Computed values

1. Be<sub>2</sub>Zn<sub>2</sub>Se<sub>3</sub>S in Cm, No. 8: r²SCAN+D3(BJ)-ATM (remark: doubtful) effective mass of electrons 0.49 mₑ
2. Li<sub>2</sub>YSbTe<sub>4</sub> in P2/m, No. 10: rMGGAC orientationally averaged effective hole mass (harmonic average) 0.253 mₑ
3. γ-GaSe in R3m, No. 160, under uniaxial strain of +2.4% in the [1-100] direction: r²SCANh theoretical E<sub>g</sub> (direct) 1.685 eV; vs expt.: unstrained GaSe (R3m): band gap 2.01 eV (295 K, photoluminescence peak)
4. Mg<sub>6</sub>NiPtPd<sub>4</sub> in I4/mmm, No. 139, under uniaxial strain of +0.8% in the [001] direction: r²SCAN+SOC density of states within about 0.4 eV of the Fermi energy 0.288 states/eV per atom
5. SrMn2Sb2 in P-3m1, +1% biaxial strain in the (0001) plane: DFT-HSE06 (remark: not the ground state; doubtful: it relaxed to a cell whose proportions differ from the given one's by over 8%) maximum local spin moment 4.707 μ_B, E<sub>strained</sub> − E<sub>unstrained</sub> 1.809 meV/atom, direction-averaged in-plane stress σ<sub>ip</sub> (positive for tension) 0.950 GPa
6. HfZr<sub>2</sub>Ni in P4/mmm, No. 123: SevenNet-0 (machine-learned potential) lowest zone-centre optic mode frequency (negative when imaginary) 66.47 cm⁻¹
7. chalcopyrite ZnSnP<sub>2</sub>, under uniaxial strain of -3% in the [110] direction: PET-OMat-S (machine-learned potential) E<sub>strained</sub> − E<sub>unstrained</sub> 7.109 meV/atom, σ<sub>uniaxial</sub> (tensile > 0) -3.294 GPa
8. CdPbAs<sub>2</sub> in I-42d, No. 122: DFT-r2SCAN mass per unit volume 6.499 g cm⁻³, avg. NN distance r<sub>NN</sub> 2.675 angstrom, lattice parameter along the a axis 6.219 angstrom, lattice parameter c 12.41 angstrom, average of the 4 shortest interatomic distances from the Pb site 2.723 angstrom
9. ordered CdS<sub>0.2</sub>Se<sub>0.8</sub> in R3m, No. 160: PBEsol+D3(BJ) orientationally averaged effective hole mass (harmonic average) 0.167 mₑ
10. AgAlSeS in I2<sub>1</sub>2<sub>1</sub>2<sub>1</sub>, No. 24: DFT-PBEsol ΔH<sub>f</sub> -0.7 eV per atom
11. V<sub>3</sub>Ni<sub>2</sub> in I4/mmm, No. 139, under uniaxial strain of +1% in the [001] direction: DFT-HSE06 density of states within about 0.2 eV of the Fermi energy 0.641 states/eV per atom
12. TlSnF<sub>3</sub> in R-3, No. 148: r²SCAN+rVV10 incompressibility 25 GPa
13. TaMoW<sub>2</sub> in Fm-3m, No. 225, at the lattice parameters of TaNbW<sub>2</sub>: DFT-PBEsol electron-phonon coupling strength λ 0.274, electronic mean free path at room temperature 17.83 nm
14. Be<sub>3</sub>N<sub>2</sub> in P6<sub>3</sub>/mmc, No. 194: DD-RSH-CAM theoretical E<sub>g</sub> (direct) 6.971 eV; vs expt.: Be3N2 (Ia-3): band gap 3.8 eV (film, ellipsometry)
15. Ca<sub>2</sub>N<sub>2</sub>S in C2/c, No. 15: DFT-HSE06 ΔH<sub>f</sub> -1.1 eV per atom
16. AuAl in Pm-3m, on the lattice of PdAl: DFT-r2SCAN density of states within about 0.2 eV of the Fermi energy 0.246 states/eV per atom, Fermi velocity averaged over the Fermi surface 12.04 10⁵ m/s